Computed values

In experiments on LaVO4 (monazite, P21/c), the highest zone-centre phonon is 881 cm⁻¹ (infrared). When t-LaVO₄ is calculated with r2SCAN (remark: without LO-TO splitting), the highest zone-center phonon is 884 cm⁻¹.
When UNiGe (space group #62) is calculated with Meep, on r2SCAN, the wire-grid extinction ratio at 365 nm is 30.8 dB and the wire-grid transmittance at 365 nm is 65 %.
When Ag₂ZnGeTe₄ (space group #82) is calculated with AMSET without the carriers' screening of phonons (r2SCAN's bands fitted to HSE06's, with spin-orbit coupling), the mobility with 10¹⁹ electrons per cm³ at 300 K by AMSET is 198 cm²/(V s).
We ran r2SCAN+rVV10 on beta-Al2TiO5 (space group Cmcm) and found that its bulk modulus is 206 GPa.
When Mg₁₄CdZnO₁₆ (space group #123) is calculated with r2SCANh, of the electrons alone, at long wavelengths, the birefringence is 0.013 and the refractive index is 1.770.
When HgSbP (space group #156) is calculated with r2SCAN+rVV10, the bulk modulus is 38 GPa.
When the (114) facet of scheelite-type SrMoO₄ (space group #88) is calculated with r2SCAN, the surface energy is 0.63 J/m².
We ran r2SCAN+U on BaCuCdF₇ (space group #14) and found that its free path beyond which half of the heat is carried at 300 K by the Boltzmann equation in r2SCAN+U is 12.0 nm and its share of the heat-carrying phonons' scattering that is by four-phonon collisions at 300 K by the Boltzmann equation in r2SCAN+U is 11.7 %.
When Y₅Co₂Au (space group #140) is calculated with r2SCAN, for the best-conducting or the mean polarisation (remark: above a zero of ε1 at 0.67 eV that is too damped to count), the energy of the lowest plasmon for the best-conducting or the mean polarisation is 12.79 eV.
When the (100) facet of ZnBe₂Se₃ (space group #44) is calculated with r2SCAN, the ionization energy is 6.16 eV.
We ran AMSET without the carriers' screening of phonons (r2SCAN's bands fitted to HSE06's, with spin-orbit coupling) on BaSn3S4 (space group Pm) and found that its share of polar phonons in the pure crystal's scattering of holes at 600 K is 96 %, its ratio of the best axis's peak power factor with holes at 600 K by AMSET to the worst axis's at that doping is 11.1, its peak power factor with holes at 600 K by AMSET along the best axis is 8.2 μW/(cm K²), its conductivity with 10¹⁹ holes per cm³ at 600 K by AMSET is 29 S/cm and its mobility with 10¹⁹ holes per cm³ at 600 K by AMSET is 18 cm²/(V s).
We ran r2SCAN on LaIrGa6 (space group P4/mmm) and found that its formation energy is -0.58 eV per atom.
We ran r2SCAN+rVV10 on the (111) facet of B2 TbBi and found that its work function is 3.86 eV.
When the (101̄) facet of SrCaYRuO₆ (space group #4) is calculated with r2SCAN, the surface energy is 1.28 J/m².
When NbBr₂Cl₂ (space group #71) is calculated with r2SCAN+rVV10, the volume is 26.7 Å³ per atom.
When ZnInAsTe (space group #160) is calculated with HSE06, on the structure from r2SCANh, the electronic permittivity in HSE06 is 9.42.
When CaCu₂SiTe₃S (space group #8) is calculated with an independent-particle absorption spectrum (r2SCAN, shifted to HSE06's gap), the computed height of the onset of absorption above the band gap is 0.71 eV, the birefringence at 589 nm is 0.092 and the refractive index at 589 nm is 3.19.
When beta-Na₂U₂O₇ is calculated with HSE06, the computed band gap is 3.63 eV.
When MgZnSi₂As₄ (space group #82) (temperature: 600, bands: hse06, carriers: holes, doping: 19) is calculated with strained cells' levels (r2SCAN, without spin-orbit coupling), the holes' deformation potential is 1.7 eV.
When Mg2HgTe3 (space group Cc) is calculated with HSEsol, the electronic permittivity is 6.40, the lowest optical vibration at Γ is 26 cm⁻¹ and the highest vibration at Γ, with the longitudinal shift is 281 cm⁻¹.
When the (10-10) surface of Zr6MnBi2 (space group P-62m) is calculated with r2SCAN+rVV10, the work function is 3.84 eV.
When Zn₂Si₂As₃P (space group #5) is calculated with ensemble Monte Carlo (on r2SCAN's valleys corrected by HSE06), the fall of the electrons' velocity between the field of its maximum and twice that field is 10 %, the maximum drift velocity of electrons is 0.87 10⁷ cm/s, the field at which electrons reach 90% of their maximum velocity is 57 kV/cm, the electron mobility along the field by Monte Carlo is 290 cm²/(V s), the mean energy of electrons at 100 kV/cm is 0.240 eV and the mean velocity of electrons over their first 50 nm at 100 kV/cm is 1.00 10⁷ cm/s.
In the lab, Lu2Si2O7 (C2/m) shows a Young's modulus of 198 GPa (beta (type C), ceramic, 300 K, nanoindentation). We ran r2SCAN on β-Lu₂Si₂O₇ and found that its shear modulus is 70 GPa and its Young's modulus is 184 GPa.
We ran r2SCAN on K₂Sb₃Te₆ (space group #12) and found that its phonon-limited resistivity at 300 K along the best direction in r2SCAN is 70.13 μΩ cm.